Computed values

We ran DFT-LDA on S substituting for As (SAs) (4-fold site) in tetragonal As2 Sb2 Zn4 Zr1 (P4/mmm) (S doping level: 12.5%) and found that its density of states within about 0.4 eV of the Fermi level is 0.311 states/eV per atom.

We ran MACE-MPA-0 (machine-learned potential) on β-cristobalite SiO₂ (I-42d) and found that its volume is 15.8 Å³/atom. Experimentally, SiO2 (P3221) has a volume of 13.03 Å³/atom (diffraction).

We ran r²SCAN on the (010) surface plane of marcasite-type FeSe₂ (Pnnm) (d_slab = 17.4 Å) (remark: doubtful) and found that its electron affinity is 4.86 eV.

We ran HSE on the (11-20) surface plane of trigonal Al1 Ga1 N1 P1 (P3m1) (d_slab = 3.5 Å) and found that its electron affinity is 2.75 eV.

We ran r2SCAN+D4 on wurtzite CdS (at a (0001) biaxial strain of +0.75%) and found that its computed widest gap near the Fermi level is 1.544 eV and its computed gap between filled and empty levels is 1.544 eV. In experiments on unstrained CdS (P63mc), the band gap is 2.4 eV (bulk).

When the (010) surface plane of orthorhombic S1 Sn1 (Pnma) (d_slab = 6.0 Å) is calculated with GGA-PBEsol, the computed band gap is 0.67 eV. Measurements on bulk S1 Sn1 (Pnma) find a band gap of 1.01 eV (powder, diffuse reflectance spectroscopy).

When the (010) surface plane of monoclinic Ni1 P1 Zr2 (P2₁/m) (d_slab = 3.6 Å) is calculated with DFT-LDA (remark: doubtful: it includes the strain energy of another functional's geometry), the surface energy is 2.37 J/m2.

When altaite (PbTe) is calculated with GGA-PBE, the lattice constant a is 6.554 Å, the density is 7.898 g/cm³, the mean distance to the nearest neighbour is 3.277 Å and the shortest distance between two atoms is 3.277 Å. In the lab, it shows a = 6.454 Å (fcc, 298 K) and a density of 8.2459 g/cm³ (altaite, 298 K, X-ray).

We ran PET-OMAD-S (machine-learned potential) on Bi substituting for Mg in MgSc2Se4 (I41/amd) (1 in 4) and found that its substitution energy is 2.87 eV.

When monoclinic Ga1 Sb3 Se4 Te2 (Cm) is calculated with r2SCAN+D3(BJ), the formation energy is -0.26 eV/atom.

We ran PET-OMAD-S (machine-learned potential) on rhombohedral C5 Ta4 Zr1 (R-3m) and found that its bulk modulus is 287 GPa.

When neutral C at an interstitial site (Cᵢ) in rhombohedral Pd1 Zn1 (R-3m) (supercell size: 32 atoms) is calculated with DFT-LDA, the largest shift of a host atom is 0.164 Å.

When As substituting for Se (AsSe) in a sheet of Nb1 Se2 (As doping level: 5.56%) is calculated with GGA-PBEsol (remark: doubtful: the cells may differ in a second way, such as a distortion that only some of them made, so their differences needn't come from the stated change), the density of states within about 0.4 eV of the Fermi level is 0.670 states/eV per atom.

When Fe substituting for Ga (FeGa) (site 1 of 4) in trigonal ordered GaTe₀.₇₅S₀.₂₅ (P3m1) ((0001)-oriented, in-plane biaxial strain of -2%, 1 of 16 sites doped) is calculated with DFT-LDA (remark: doubtful: the moment doesn't fit the electron count, so bands are partly filled on this k-mesh), the computed gap between filled and empty levels is 0.000 eV.

We ran PBEsol+D3(BJ) on the (0001) surface plane of α-Ga₂O₃ (d_slab = 4.5 Å) and found that its ionization energy is 6.34 eV.

We ran PW91 on the (101) surface plane of tetragonal Mn1 Si2 (I4/mcm) (d_slab = 9.0 Å) (remark: doubtful: it includes the strain energy of another functional's geometry) and found that its surface energy is 1.63 J/m2.

When monoclinic ordered ScTa₀.₅Nb₀.₅O₄ (C2) is calculated with r²SCAN, the formation energy is -3.39 eV/atom.

When the (110) surface plane of tetragonal Au1 Ir1 Mn2 (P4/mmm) (d_slab = 4.0 Å) is calculated with GGA-PBE (remark: not the ground state), the net magnetic moment is 2.15 μB/atom.

We ran PW91 on orthorhombic Cd1 F3 H3 Ti1 (Pmmm) and found that its density of states within about 0.4 eV of the Fermi level is 0.131 states/eV per atom, its spin polarisation near the Fermi level is 58.33 % and its largest spin moment on one atom is 0.328 μB.

When P substituting for Te (PTe) in zinc blende CdTe (site fraction 1/16) is calculated with GGA-PBE, the substitution energy is 1.50 eV.

When a neutral Te antisite on the Bi site (TeBi) in rhombohedral Bi1 Sb1 Se2 Te1 (R3m) (35-site supercell, all Δμ = 0 relative to the elemental phases) is calculated with r2SCAN+D3(BJ), the formation energy is 1.76 eV.

When the (010) surface of Al4P3As (Cm) (9.8 Å film) is calculated with GGA-PBEsol, the mean distance to the nearest neighbour is 2.358 Å, the distance between the film's outermost nuclei is 8.442 Å and the shortest distance between two atoms is 2.319 Å.

When a 2D sheet of orthorhombic Cu2 O4 S1 (Fddd) (2 ML) is calculated with r2SCAN+D4, the cleavage energy is 0.55 J/m2.

We ran PBE+D3(BJ) on a sheet of β-InSe (P63/mmc) (1 layer) and found that its computed band gap is 1.62 eV. Measurements on InSe (P63/mmc) find a band gap of 1.34 eV (as the energy of the lowest free exciton, at 17 K, by optical absorption, on a single crystal).

When rhombohedral ordered K₀.₅Na₀.₅TaO₃ (R3) is calculated with GGA-PBE, the volume is 14.6 Å³/atom.

When the (11-20) surface plane of trigonal ordered Sn₀.₇₅Si₀.₂₅ (P3m1) (8.8 Å thick hydrogen-passivated film) is calculated with GGA-PBEsol, the computed smallest direct gap is 1.270 eV.

When rhombohedral ordered ScAl₁.₅Ga₀.₅ (R-3m) is calculated with GGA-PBE (remark: doubtful: it includes the strain energy of another functional's geometry), the energy of mixing from ScAl2 and ScGa2 in the Fd-3m structure is -15.12 meV/atom.

When orthorhombic Ag1 Au1 Na6 O4 (Cmmm) is calculated with MACE-MPA-0 (machine-learned potential), the shear modulus (Hill average) is 15.61 GPa, the Young's modulus (Hill average) is 40.97 GPa and the highest zone-centre vibration of the computed cell is 544.0 cm⁻¹.

We ran GGA-PBEsol on the (110) surface plane of tetragonal Cd1 S2 Sn1 (P4/mmm) (d_slab = 8.4 Å) and found that its surface energy is 0.32 J/m2.

We ran PET-OMat-S (machine-learned potential) on WMoN2 (I4mm) and found that its elastic constant C44 is 60.50 GPa, its Poisson's ratio (Hill average) is 0.290, its longitudinal speed of sound in a polycrystal is 5.867 km/s, its transverse speed of sound in a polycrystal is 3.193 km/s and its elastic Debye temperature is 466.8 K.

When monoclinic N3 Ti2 Zr1 (C2/m) is calculated with GGA-PBE, the density of states within about 0.4 eV of the Fermi level is 0.433 states/eV per atom.

We ran vdW-DF on a sheet of CrCl3 (C2/m) (2 layers) (remark: doubtful) and found that its mean electron effective mass is 5.99 m_e.